DFT results

monoclinic ZrSiN2O in Cc, (010) slab, 11.5 Å film | PBE | calculated band gap: 2.57 eV
Sb4S3Se3 in Pm | PET-MAD-S 1.6+D3(BJ) (machine-learned potential) | bulk modulus: 23 GPa
hexagonal Ru2B3 in P63/mmc, neutral missing Ru atom, 40-atom cell, B-rich | r2SCAN | formation energy: 3.06 eV
tetragonal CdCoIrSi in P4mm, (110) slab, 8.0 Å film | r2SCAN (remark: doubtful: it includes the strain energy of another functional's geometry) | surface energy: 1.62 J/m²
hcp Ni in P63/mmc, (0001) surface, 6.1 Å film | PBE (remark: doubtful) | net magnetic moment: 0.63 μB per atom
orthorhombic ordered Ge0.5Si0.5O2 in C2221, neutral Si self-interstitial, 24-atom cell, from the pure elements | r2SCAN | formation energy: 3.13 eV
Rh2O3(II)-type aluminum oxide, (100) slab, 10.6 Å film | r2SCAN | electron affinity: 1.76 eV [measured: Al2O3 (amorphous): electron affinity 3 eV]
tetragonal MnLi2Na4Cl8 in I4/mmm | PBE | density: 2.176 g/cm³ | mean distance to the nearest neighbour: 2.669 Å | lattice constant a: 7.825 Å | lattice constant c: 11.07 Å | mean distance from Na to its 6 nearest neighbours: 2.773 Å | mean distance from Li to its 6 nearest neighbours: 2.772 Å
rhombohedral ScLiS2 in R-3m, P atom occupying a S lattice site, 1 in 26 | PBEsol | substitution energy: 3.18 eV
hexagonal Co2Mg in P63/mmc | PBEsol | net magnetic moment: 0.83 μB per atom
orthorhombic ordered PdGe0.5Si0.5 in Pmc21, (010) slab, 18.8 Å film | r2SCAN (remark: doubtful: it includes the strain energy of another functional's geometry) | surface energy: 1.63 J/m²
marcasite-type ruthenium diantimonide in Pnnm, (010) slab, 16.7 Å film | HSE06 (remark: doubtful: the step to a band edge, which was taken from another method's bands, may not hold here) | calculated band gap: 0.20 eV [measured: bulk RuSb2 (Pnnm): band gap 0.3 eV (powder, 300 K, thermal activation of conductivity)]
NbMoSe4 in P-6m2, S substituting for Se (next to 3 Nb), 1 in 16 | PBEsol (remark: doubtful: it includes the strain energy of another functional's geometry) | substitution energy: -0.46 eV
SrScB4C4 in P4/m | PBEsol | lattice constant a: 5.339 Å | lattice constant c: 3.569 Å
monoclinic Ta2YLaO8 in P2, neutral Y self-interstitial, 24-atom cell | PBE | calculated widest gap near the Fermi level: 2.088 eV
B20 cobalt monogermanide in P213, (001) slab, 9.1 Å film | PBE (remark: doubtful: it includes the strain energy of another functional's geometry) | surface energy: 1.31 J/m²